DFT (PBEsol) run on Zr3RuFe2 [P4/mmm], (101) surface, 9.0 Å film (remark: doubtful) finished: magnetic moment per atom = 0.11 μB/atom
PET-MAD-S 1.6 (machine-learned potential) run on Nb5V [C2/m] finished: bulk modulus = 122 GPa
DFT (PBEsol) run on CaC6 [P63/mmc], Zr substituting for Ca, 1 in 8 finished: electronic density of states near the Fermi level (within about 0.4 eV) = 0.187 states/eV per atom
EAM (force field) run on Pt2Pd7 [P-62m] finished: atomic volume = 15.0 Å³ per atom
DFT (r2SCAN) run on RhNi5Cu6 [P2/m] finished: magnetic moment per atom = 0.27 μB/atom
vdW-DF2 run on tetragonal YNbO4 [I41/a], (101) surface, 4.7 Å film finished: calculated E_g = 3.59 eV; vs experiment: bulk YNbO4 (C2/c): optical gap 4.1 eV (absorbance spectrum)
SCAN+rVV10 run on KNa2P (110) [Fm-3m], 7.6 Å film finished: calculated E_g = 0.43 eV
hybrid DFT (HSE06) run on AgVF6 [R-3], Hg_Ag center, 1 in 4 finished: calculated HOMO-LUMO energy gap ΔE_HL = 0.042 eV, net μ_spin per cell = 1 μB, largest atomic spin magnetic moment = 0.399 μB
DFT (PBEsol) run on Sr4Pd6Zn2Al7Ga [I-42m] finished: electronic density of states near the Fermi level (within about 0.4 eV) = 0.545 states/eV per atom, mixing enthalpy with respect to P-4m2 Sr2Pd3ZnGa4 and P-4m2 Sr2Pd3ZnAl4 = 5.762 meV/atom
r²SCAN+D3(BJ)-ATM run on TiPtO4 [I41md], N_O center (next to 2 Pt and 1 Ti), 1 in 24 finished: net μ_spin per cell = 1 μB, largest atomic spin magnetic moment = 0.629 μB
DFT (PBEsol) run on Ga3Al2P2As3 [Cm], Si_Al center (site 2 of 2), 1 in 6 finished: energy of substitution = 1.64 eV
DFT (PBEsol) run on TiTaCo2Al4 [P4mm] finished: electronic density of states near the Fermi level (within about 0.4 eV) = 0.703 states/eV per atom
DFT (r2SCAN) run on chalcopyrite zinc tin phosphide, B_Sn center, 1 in 10 finished: unit cell dimension a = 5.580 Å, length of lattice vector c = 11.16 Å, mean dopant-site bond length (CN = 4) = 2.055 Å, relative change in mean atomic volume = -3.876 %
DFT (r2SCAN) run on Cu3AuLi16 [I4/m] finished: electronic density of states near the Fermi level (within about 0.4 eV) = 0.353 states/eV per atom, mixing enthalpy with respect to I4/m AuLi4 and I4/m CuLi4 = 0.452 meV/atom
hybrid DFT (HSE06) run on Cu2Al2Se3Te [C2], P_Se center (site 2 of 2), 1 in 12 finished: calculated widest band gap in the vicinity of the Fermi level = 1.925 eV, calculated HOMO-LUMO energy gap ΔE_HL = 0.000 eV
hybrid DFT (HSE06) run on VMoO5 [P4/n] finished: largest atomic spin magnetic moment = 0.970 μB; vs experiment: ordered moment 0.41 μB (for V, 2 K, neutron powder diffraction)
r²SCAN+rVV10+SOC run on Pb2STe (11-20) [R3m], 6.4 Å film finished: EA = 3.70 eV
hybrid DFT (HSE06) run on Ga2GeO5 [Pnnm], Se_O center (site 2 of 4), 1 in 20 finished: unit cell dimension a = 8.573 Å, b-axis lattice constant = 8.218 Å, length of lattice vector c = 5.760 Å, mean dopant-site bond length (CN = 3) = 2.424 Å, relative change in mean atomic volume = 2.815 %
r²SCAN+D4 run on RbK2Bi (11-20) [P-6m2], 15.4 Å film finished: ionization energy = 2.69 eV
hybrid DFT (HSE06) run on TiRuSi (010) [Pnma], 7.9 Å film finished: work function Φ = 4.68 eV
TM run on WSi2C3 [P3m1], neutral H_i center, 24-atom cell, from the pure elements finished: ΔE_f = 0.00 eV
evGW0@PBEsol run on 2H delafossite silver aluminate, Cu_Ag center, 1 in 8 finished: calculated widest band gap in the vicinity of the Fermi level = 2.574 eV, calculated HOMO-LUMO energy gap ΔE_HL = 2.574 eV; vs experiment: undoped AgAlO2 (orthorhombic β, Pna21): band gap 2.95 eV
SevenNet-0 (machine-learned potential) run on ZrHf3TaCo [Imm2] finished: heat of formation = -0.09 eV/atom
MN12-SX run on β-arsenic telluride [R-3m], Zr_Te center (6-fold site), 1 in 21 (remark: doubtful: the k-points may have missed a band edge, or a crossing of bands) finished: calculated widest band gap in the vicinity of the Fermi level = 0.580 eV, calculated HOMO-LUMO energy gap ΔE_HL = 0.580 eV; vs experiment: undoped As2Te3 (amorphous): optical gap 0.83 eV (300 K, liquid quenched)
DFT (PBEsol) run on Ni [Fm-3m], (110) surface, 6.1 Å film finished: E_surf = 2.68 J/m2; vs experiment: Ni (Fm-3m): mean surface energy 1.86 J/m²
N12 run on NbPt9Zn2 [P4/mmm], Li_Zn center, 1 in 4 finished: electronic density of states near the Fermi level (within about 0.4 eV) = 0.675 states/eV per atom
SCAN+rVV10 run on Ti3Mo2Al (101) [P4/mmm], 12.1 Å film (remark: doubtful: it includes the strain energy of another functional's geometry) finished: E_surf = 2.70 J/m2
DFT (LDA) run on Sn3Ge2Si [Pmm2], Al_Si center (site 1 of 2), 1 in 4 (remark: doubtful: it includes the strain energy of another functional's geometry) finished: energy of substitution = -0.13 eV
PET-OMAD-S (machine-learned potential) run on Nb2WAlC2 [P63mc], neutral Al_W center, 48-atom cell, from the pure elements finished: ΔE_f = 0.80 eV
hybrid DFT (HSE06) run on In3GaN2As2 (010) [Cm], 7.7 Å film finished: calculated lowest direct bandgap = 1.371 eV
r²SCAN+D3(BJ) run on ScZr5N6 [C2/m] finished: electronic density of states near the Fermi level (within about 0.4 eV) = 0.275 states/eV per atom
r²SCAN+SOC run on La8Ag2Al (010) [C2/m], 7.7 Å film (remark: doubtful: it includes the strain energy of another functional's geometry) finished: E_surf = 0.85 J/m2